Computed values

ordered TlTe<sub>0.75</sub>Se<sub>0.25</sub> [I4/mcm] by HSE06 hybrid DFT → calculated energy band gap 0.00 eV
zirconium manganese boride (Zr<sub>2</sub>MnB<sub>2</sub>) [P4/mbm] by r2SCAN meta-GGA → calculated energy band gap 0.00 eV
Ca8PbBi5 [I-4] by r2SCAN+rVV10 → calculated energy band gap 0.11 eV
Rb2Zn5As4 [Cmcm] by HSE06 hybrid DFT → calculated energy band gap 1.00 eV
indium sulfide (In<sub>4</sub>S) [I4/m] by r2SCAN+rVV10 → calculated energy band gap 0.00 eV
Sc<sub>2</sub>GeS [I4<sub>1</sub>/amd] by r2SCAN meta-GGA → calculated energy band gap 0.00 eV
LaSe<sub>2</sub> (lanthanum diselenide) [P2<sub>1</sub>/c] by an optimally tuned hybrid with spin-orbit coupling → calculated energy band gap 0.91 eV [experiment: LaSe2 (P21/c): band gap 1.06 eV (film, optical transmission)]
palladium phosphide (Pd<sub>5</sub>P<sub>2</sub>) [C2/c] by r2SCAN meta-GGA → calculated energy band gap 0.00 eV [experiment: Pd5P2 (phase not stated): band gap 0 eV (a metal, no gap)]
rock-salt PbSe [Fm-3m] by HSE06 hybrid DFT → calculated energy band gap 0.77 eV [experiment: band gap 0.27 eV (halite)]
NaLaScSbO<sub>6</sub> [Pc] by r2SCAN meta-GGA → calculated energy band gap 4.47 eV
In5As3Se3 [Pmm2] by HSE06 hybrid DFT → calculated energy band gap 0.87 eV
VBO<sub>4</sub> [I-4] by GW (G0W0@r2SCAN) → calculated energy band gap 5.30 eV
Al2SnTe [I-42d] by HSEsol → calculated energy band gap 1.58 eV
DyAsO<sub>4</sub> (dysprosium arsenate) [I4<sub>1</sub>/amd] by r2SCANh (remark: 4f levels left out) → calculated energy band gap 5.91 eV
Au<sub>3</sub>PTe<sub>4</sub> [Pmn2<sub>1</sub>] by HSE06 hybrid DFT (remark: without spin-orbit coupling) → calculated energy band gap 0.00 eV
polar Dion–Jacobson phase CsNdNb<sub>2</sub>O<sub>7</sub> by DD-r2SCANH (remark: 4f levels left out) → calculated energy band gap 5.05 eV [experiment: CsNdNb2O7 (phase not stated): band gap 3.64 eV (powder)]